Computed values

| Compound | Space group | System | Method | Result |
|---|---|---|---|---|
| Bi2Rh3Se2 | #12 | - | GGA-PBEsol | E_form -0.35 eV atom⁻¹ |
| BaMg2In2 | I4/mmm | wavelength: 300, thickness: 10 | PBEsol, from the optical spectrum | plasma frequency ωp of the free electrons 4.54 eV |
| PbTl3Mg3Na | #166 | - | r²SCAN | net spin moment 0.00 μ_B/atom |
| TaNa3Te4 | #217 | - | r²SCAN, of the electrons alone, at long wavelengths | refractive index anisotropy (Δn) 0.000; refr. index 2.679 |
| LiAuSb | F-43m | pH: 7 | a Pourbaix diagram (r²SCAN, with tabulated energies of ions and oxides) | Pourbaix decomposition energy at pH 7 and 1.23 V 2.46 eV atom⁻¹; dissolved plus gaseous atom fraction on an O- and H-free basis (pH = 7, E = 1.23 V) 67 %; volume of O-bearing solid corrosion products normalized to the volume of material consumed (pH 7, 1.23 V) 0.0 |
| Ag3Na2CsP2 | #166 | temperature: 300 | Boltzmann equation in r²SCAN | avg. lattice thermal conductivity (LTC) at 300 K with the r2SCAN meta-GGA 0.62 W/mK |
| MgSrSbH | #156 | - | r²SCAN | E_form -0.81 eV atom⁻¹ |
| ZrScGe2 | #63 | - | a learned potential, quasi-harmonic to first order, on a structure that the potential relaxed and DFT didn't | αc (300 K, MLIP) 11.4 ppm/K |
| Mg2BaF6 | #123 | - | r²SCAN+rVV10 | net spin moment 0.00 μ_B/atom |
| Na2TiMoO6 | R3 | - | r²SCAN, an upper bound | stabilisation energy of the polar phase relative to the non-polar reference 16.8 meV atom⁻¹; polarization switching barrier 16.8 meV atom⁻¹ |
| ZnAu3 (R2) | - | - | r²SCAN+rVV10 | spin polarization of the current (negative for minority spin) 0.0 %; RMS Fermi velocity vF,rms 8.34 10⁵ m/s; minimum plasma frequency over all directions 4.53 eV; product of bulk resistivity and electron mean free path 19.6 10⁻¹⁶ Ω m²; ρλ figure of merit along the optimum axis 18.1 10⁻¹⁶ Ω m²; ρ0λ along the worst transport axis 22.7 10⁻¹⁶ Ω m² |
| RbSbO2 | C2/c | - | a calculation of effective masses (r²SCAN on HSE06's structure, without spin-orbit coupling) | hole effective mass in the lightest direction 1.19 m0; mh* along the heaviest direction 16.52 m0; VB1–VB2 splitting at the VBM 1.35 eV; minimum energy separation to the next conduction band for states near the CBM 1.30 eV; minimum splitting between the top two valence bands near the VBM 1.02 eV |
| GaGeS | R-3m | - | a calculation of effective masses (r²SCAN on HSE06+D3's structure, without spin-orbit coupling) | avg. mh* 0.39 m0; electron density-of-states effective mass 0.16 m0; minimum directional electron effective mass 0.16 m0; largest principal value of the conduction-band effective mass tensor 0.18 m0; interband spacing to the next-higher band at the electron band edge 0.97 eV; hole density-of-states effective mass 1.62 m0 |
| PdKRbTe2 | #36 | - | GGA-PBE | E_form -0.78 eV atom⁻¹ |
| sodium yttrium sulfide (NaYS2) | #166 | - | r²SCAN | electronic dielectric constant 4.78 |
| SnCrKS4 | #10 | - | r²SCAN | volume 24.9 Å^3/atom |